Computed values

[PBEsol] ZrWC₂ (P6̄m2, no. 187), -1% equibiaxial strain in (0001): density of states within about 0.2 eV of the Fermi level = 0.637 states/eV per atom, mean Fermi velocity = 3.198 10⁵ m/s, energy relative to the unstrained cell = 4.467 meV/atom, mean in-plane stress, positive in tension = -6.330 GPa
[LDA (VWN)] WTaSiN (Pmm2): density of states within about 0.2 eV of the Fermi level = 0.388 states/eV per atom, mean Fermi velocity = 4.441 10⁵ m/s
[rev-vdW-DF2] AlBNSb (P3m1, no. 156): density of states within about 0.2 eV of the Fermi level = 0.259 states/eV per atom
[optB88-vdW] PVSe₄ (P6̄m2, no. 187): density of states within about 0.2 eV of the Fermi level = 0.350 states/eV per atom, spin polarisation near the Fermi level = -18.31 %, largest spin moment on one atom = 0.900 μB
[PBEsol] ZrVCN (P4/mmm) (remark: doubtful): density of states within about 0.2 eV of the Fermi level = 0.598 states/eV per atom, mean Fermi velocity = 4.242 10⁵ m/s, shear modulus (Hill average) = 180.0 GPa, Young's modulus (Hill average) = 443.4 GPa, elastic constant C11 = 544.9 GPa, elastic constant C12 = 219.1 GPa
[LAK] SrLaFeTiO₆ (F4̄3m, no. 216), uniaxial strain ε = +0.75% along [111]: density of states within about 0.2 eV of the Fermi level = 0.548 states/eV per atom, spin polarisation near the Fermi level = -36.55 %, largest spin moment on one atom = 2.246 μB
[r2SCAN] AlIr (R3̄m, no. 166): density of states within about 0.2 eV of the Fermi level = 0.484 states/eV per atom, mean Fermi velocity = 7.446 10⁵ m/s
[r2SCAN] RhCuAl (P3m1, no. 156), under 9 GPa: density of states within about 0.2 eV of the Fermi level = 0.411 states/eV per atom, mean Fermi velocity = 6.046 10⁵ m/s
[WC] ordered Zr₀.₅Ti₀.₅Si₀.₅Ge₀.₅ (Pmm2, no. 25), uniaxially strained by +3% along [100], zero transverse strain: density of states within about 0.2 eV of the Fermi level = 0.542 states/eV per atom, mean Fermi velocity = 3.529 10⁵ m/s
[r2SCAN] NaGaSeTe, free-standing 2D crystal: density of states within about 0.2 eV of the Fermi level = 1.038 states/eV per atom
[r2SCAN] SrAl₄ (I4/mmm, no. 139), +0.8% equibiaxial strain in (100): density of states within about 0.2 eV of the Fermi level = 0.238 states/eV per atom, energy relative to the unstrained cell = 0.941 meV/atom, mean in-plane stress, positive in tension = 0.866 GPa
[PBE] L12 TaCo3 (Pm-3m), +3% biaxial strain in the (111) plane: density of states within about 0.2 eV of the Fermi level = 0.995 states/eV per atom, mean Fermi velocity = 2.458 10⁵ m/s
[r2SCAN] Zr2TaNb2N5 (Imm2): density of states within about 0.2 eV of the Fermi level = 0.378 states/eV per atom
[rev-vdW-DF2] SbBN₂ (Pmmn, no. 59): density of states within about 0.2 eV of the Fermi level = 0.266 states/eV per atom
[r2SCAN] Ga₃AlPBi₃ (Cm, no. 8) (remark: doubtful): density of states within about 0.2 eV of the Fermi level = 0.053 states/eV per atom
[PBE] La₂Pd₂Pb (P4/mbm, no. 127): density of states within about 0.2 eV of the Fermi level = 0.645 states/eV per atom
[PBEsol] ordered ZrTa₀.₅Nb₀.₅N₂ (P6̄m2, no. 187): density of states within about 0.2 eV of the Fermi level = 0.369 states/eV per atom, shear modulus (Hill average) = 172.7 GPa, Young's modulus (Hill average) = 435.8 GPa, elastic constant C11 = 555.1 GPa, elastic constant C12 = 190.2 GPa, elastic constant C13 = 162.6 GPa
[optB88-vdW] SiS₂ (P6₃/mmc, no. 194): density of states within about 0.2 eV of the Fermi level = 0.126 states/eV per atom, energy relative to the Ibam structure = 565.7 meV/atom
[revTPSS] TaO2 (I41/amd): density of states within about 0.2 eV of the Fermi level = 0.224 states/eV per atom
[PBE] ordered In₀.₄Ga₀.₆P₀.₂Sb₀.₈ (R3m, no. 160), -3% biaxial strain parallel to (101̄0), zero out-of-plane strain (remark: doubtful: the k-mesh, or the interpolation on it, may be too coarse): density of states within about 0.2 eV of the Fermi level = 0.079 states/eV per atom
[LDA] K2PbZnAs2 (P-6m2), on the lattice of K2HgZnAs2 (remark: doubtful): density of states within about 0.2 eV of the Fermi level = 0.287 states/eV per atom
[PBE] NiFe (C2/m, no. 12): density of states within about 0.2 eV of the Fermi level = 0.862 states/eV per atom, mean Fermi velocity = 3.062 10⁵ m/s, spin polarisation near the Fermi level = -61.63 %, largest spin moment on one atom = 2.638 μB; vs expt.: NiFe (alloy, Fm-3m): ordered moment = 2.6 μB (for Fe, neutron diffuse scattering)
[r2SCAN] TiSnS (P3m1, no. 156): density of states within about 0.2 eV of the Fermi level = 0.530 states/eV per atom, mean Fermi velocity = 4.218 10⁵ m/s
[optB88-vdW] Zr₂N (P4₂/mnm, no. 136), uniaxial strain ε = +3.6% along [001]: density of states within about 0.2 eV of the Fermi level = 0.553 states/eV per atom
[PBE] Ru₄N (Pm3̄m, no. 221): density of states within about 0.2 eV of the Fermi level = 1.168 states/eV per atom
[PBE+D3(BJ)] Mg2CdPb (F-43m): density of states within about 0.2 eV of the Fermi level = 0.400 states/eV per atom
[PBE] PbSnPBi (R3m), at 2 GPa: density of states within about 0.2 eV of the Fermi level = 0.359 states/eV per atom
[PBE+SOC] Au₂Ge₂Te₅ (P3̄m1, no. 164) (remark: doubtful): density of states within about 0.2 eV of the Fermi level = 0.442 states/eV per atom
[PBEsol] HgCdOSe (P3m1), on the lattice of HgZnOSe: density of states within about 0.2 eV of the Fermi level = 0.268 states/eV per atom, mean Fermi velocity = 2.696 10⁵ m/s
[RPBE] LiLaZn₄Ge₄ (P4mm, no. 99), uniaxial strain ε = +3% along [110]: density of states within about 0.2 eV of the Fermi level = 0.195 states/eV per atom
[r2SCAN] AgCu₂Al (R3m, no. 160), under 4.5 GPa: density of states within about 0.2 eV of the Fermi level = 0.255 states/eV per atom
[r2SCAN] ZrMoSe₄ (P6̄m2, no. 187) (remark: doubtful): density of states within about 0.2 eV of the Fermi level = 0.150 states/eV per atom